AlHg (P-6m2) by PBE+D3 (remark: doubtful: it relaxed to a cell whose proportions differ from the given one's by over 8%) → atomic volume 21 Å³ per atom
ScZnInO4 (R3m) by r²SCAN → formation energy -2.5 eV/atom
TaAlN2 (P-3m1) by SevenNet-l3i5 (machine-learned potential) (remark: without LO-TO splitting) → maximum zone-center phonon frequency (no LO-TO splitting) 752 cm-1
Zr5SiN8 (F-43m) by PET-OMAD-S (machine-learned potential) → bulk modulus B 220 GPa
MgCd2CuO4 (P3m1) by GGA-PBE → formation energy -1.2 eV/atom
Fe2CoPd2Ni3 (C2/m), ε_biax = +1.6% in the (010) plane by GGA-PBEsol → net magnetic moment μ 1.3 μ_B/atom
Sc2GeSiO7 (Cm) by GGA-PBEsol (remark: doubtful) → hole effective mass (harmonic mean over directions) 3.098 mₑ
YTi2NbO8 (I-4) by GGA-PBE (remark: doubtful) → CBM effective mass 1.54 mₑ
cubic PbHfO3 by PBE+rVV10L → lowest zone-center optical phonon frequency (negative if imaginary) -103.0 cm-1
NbWS2Se2 (Pm), uniaxially strained by +1.5% along [010] by PBE+D3(BJ) → DOS near E_F (about ±0.4 eV) 0.376 states/eV per atom, strain energy 2.204 meV per atom, uniaxial stress (tension positive) 2.511 GPa
ZnSe (P6_3/mmc) by LDA → atomic volume 18 Å³ per atom [expt.: ZnSe (F-43m): volume = 22.55 Å³/atom (diffraction)]
Te (Pm-3m), initial space group R-3m by PBE+D3(BJ) → theoretical density 6.824 g/cm3, mean NN distance 3.143 angstrom, lattice constant a 3.143 angstrom, closest interatomic contact involving tellurium 3.143 angstrom [expt.: Te (hexagonal chains, P3121): density = 6.25 g/cm³ (298 K)]
ordered Hg0.5Cd0.5S (P3m1) by Stillinger-Weber (force field) → second-order elastic constant C44 29.37 GPa, polycrystalline Poisson's ratio ν (Hill average) 0.286, polycrystalline P-wave velocity 4.149 km/s, polycrystalline transverse sound velocity 2.273 km/s, θ_D from elastic constants 258.1 K
rosiaite-type PbSb2O6, ε_biax = +2.4% in the (10-10) plane by r²SCAN → atomic volume 15 Å³ per atom [expt.: unstrained PbSb2O6 (P-31m): volume = 14.54 Å³/atom (diffraction)]
Pb2ZrTiO6 (P4/mmm) by GGA-PBE → lattice constant a 5.746 angstrom, lattice parameter c 4.105 angstrom, theoretical density 7.956 g/cm3, mean NN distance 2.173 angstrom
LaLuAl2O6 (I-42m), with the lattice vectors of LaBiAl2O6 by GGA-PBEsol → calculated VBM–CBM gap 3.7 eV
Y2Ni3PCl (R3m) by MACE-MPA-0 (machine-learned potential) (remark: doubtful: it relaxed to a cell whose proportions differ from the given one's by over 8%) → bulk modulus B 74 GPa
ordered Ge0.25Si0.75O2 (C2), ε_biax = -1% in the (100) plane by LDA → atomic volume 13 Å³ per atom
VMoH (Cm), with the lattice vectors of TiMoH by GGA-PBEsol → mean NN distance 1.886 angstrom, average distance from the V site to its first coordination shell 1.863 angstrom
La3GeN3O2 (Fmm2) by r²SCAN → calculated VBM–CBM gap 2.3 eV
TaSiAs (P4/nmm) by MACE-MPA-0 (machine-learned potential) → atomic volume 16 Å³ per atom [expt.: volume = 16.03 Å³/atom (diffraction)]
B2 IrAl (Pm-3m) by GGA-PBE → mean Fermi speed 4.387 10⁵ m/s, Hill shear modulus 94.50 GPa, Hill Young's modulus E_H 250.3 GPa, second-order elastic constant C11 310.9 GPa, second-order elastic constant C44 135.4 GPa, polycrystalline Poisson's ratio ν (Hill average) 0.324
AgCuAl (P3m1), at 6 GPa by GGA-PBEsol (remark: without LO-TO splitting) → maximum zone-center phonon frequency (no LO-TO splitting) 322 cm-1
RbMnHg3F9 (P-6c2) by r²SCAN → max. atomic spin moment m_s 4.560 Bohr magnetons